We ran PET-OMat-S (machine-learned potential) on Heusler MnNi2Sb and found that its cell volume per atom is 14 Å^3/atom. As measured, MnNi2Sb (Fm-3m) has a volume of 13.50 Å³/atom (diffraction).
When Fe3S4Zn (P-43m, #215) is calculated with r2SCAN meta-GGA (remark: not the ground state; doubtful), the cell volume per atom is 16 Å^3/atom.
When Cu2SnTe3 (Imm2, #44) (P = 2 GPa) is calculated with DFT (PBEsol), the cell volume per atom is 27 Å^3/atom.
When Al2GeIn2MgSe8 (Cm, #8) is calculated with r2SCAN meta-GGA, the cell volume per atom is 24 Å^3/atom.
When Br4CrLi2 (C2/m, #12) is calculated with HSE06 hybrid DFT, the cell volume per atom is 24 Å^3/atom.
When Fe8Ag (I4/mmm) (no spin) is calculated with r2SCAN meta-GGA, the cell volume per atom is 11 Å^3/atom.
We ran SevenNet-l3i5+D3(BJ) (machine-learned potential) on C24H15BiF6O8S8 (P-1) and found that its cell volume per atom is 12 Å^3/atom.
When Cu3Pd4Sn2 (C2/m, #12) (under biaxial strain of -2% in the (100) plane) is calculated with DFT (PBEsol), the cell volume per atom is 14 Å^3/atom.
When B1 AlN is calculated with HSE06 hybrid DFT, the cell volume per atom is 8 Å^3/atom. Experimentally, AlN (P63mc) has a volume of 10.43 Å³/atom (diffraction).
We ran SevenNet-0 (machine-learned potential) on Co2LiSi (Fm-3m, #225) and found that its cell volume per atom is 10 Å^3/atom.
When HfTi3Mo2Ge4 (Amm2) is calculated with r2SCAN meta-GGA, the cell volume per atom is 16 Å^3/atom.
When Ba2O6PbW (C2/m, #12) is calculated with HSE06 hybrid DFT, the cell volume per atom is 16 Å^3/atom.